{"formula": "AlBiO3", "sg": "Pnma, no. 62", "xc": "HSE06", "mean atomic volume [Å^3/atom]": 10.8}
{"formula": "BeBa5B2N6", "sg": "I4/mmm, no. 139", "case": "start: r²SCAN", "xc": "GW (G0W0@r2SCAN)", "calculated band gap [eV]": 2.56}
{"formula": "K2SeS4", "sg": "C2, no. 5", "xc": "HSE06+D3", "net spin moment [μB per atom]": 0.00}
{"formula": "HgAs2O6", "sg": "P-31m", "xc": "HSE06", "calculated smallest direct band-gap energy E_g,dir [eV]": 3.44, "bandgap calculated with spin–orbit coupling (SOC) [eV]": 2.54}
{"formula": "LuLaB2O6", "sg": "P-1, no. 2", "case": "(11-1) surface plane", "xc": "r2SCAN", "surface formation energy [J/m²]": 1.03}
{"formula": "hexagonal TaB2", "case": "compare: mixture", "xc": "RPBE", "volume V from the Hammer–Hansen–Nørskov functional (RPBE) [Å^3/atom]": 9.35, "ΔE_f (RPBE) [eV per atom]": -0.634, "measured": "volume 8.81 Å³/atom (diffraction), formation enthalpy -209.2 kJ/mol (hexagonal, 298 K)"}
{"formula": "VCuK2Se4", "sg": "Fddd, no. 70", "case": "(001) surface plane", "xc": "r2SCAN", "surface formation energy [J/m²]": 0.10}
{"formula": "Al5Pd2", "sg": "I4/mmm, no. 139", "case": "(107) surface plane", "xc": "PBEsol", "workfunction [eV]": 4.50}